Computed values

hafnium germanide (Hf3Ge) in #86, (101) surface / r²SCAN / E_vac − E_F 3.73 eV
Zr-Os compound ZrOs in #221, (110) surface / r²SCAN / surface energy per unit area 2.53 J/m2
K-Bi compound K3Bi2 in #15, (111) surface / r2SCAN+rVV10 / E_vac − E_F 2.13 eV
NaTlBi in C2/m / r2SCAN+rVV10 / total magnetic moment per atom 0.00 Bohr magnetons per atom
barium magnesium gallium nitride (BaMg2Ga2N4) in #8, anion: N / r²SCAN / ΔE_hydrolysis (to NH3) -2.81 eV per H₂O
MoAlB MAB phase / r2SCAN+rVV10 / E_f -0.48 eV per atom; vs measured: formation enthalpy = -132 kJ/mol (layered orthorhombic MoAlB, ceramic, 298 K, thermal analysis and calorimetry with literature data for MoB and Al)
stibnite-type BiSbSe3 / HSE / theoretical E_g 1.39 eV
K-Bi compound K5Bi4 in #12, (100) surface / r2SCAN+rVV10 / surface energy per unit area 0.23 J/m2
FeRh6In3 in P21/m / r²SCAN / total magnetic moment per atom 0.00 Bohr magnetons per atom
ErSiH in #63, (131) surface / r²SCAN / E_vac − E_F 3.37 eV
Ba7TiTa8O16N8 in #6 / r²SCAN / compression modulus 114 GPa
Gd2Mo2O7 in I41/a / r2SCAN+U / elastic shear modulus 90 GPa / Young's modulus 234 GPa
Sc2GeO5 in #15 / r²SCAN / optical dielectric constant calculated with r2SCAN 3.67
Fe-Pd-Cu compound Fe2Pd6Cu in #69, (100) surface / r²SCAN / E_vac − E_F 4.75 eV
gallium titanium oxide (Ga4TiO8) in #36, no spin / r²SCAN / ρ 5.62 g cm⁻³ / cohesive energy E_c 5.31 eV per atom
NiCuBi2 in P-3m1 / r²SCAN / elastic shear modulus 35 GPa / Young's modulus 93 GPa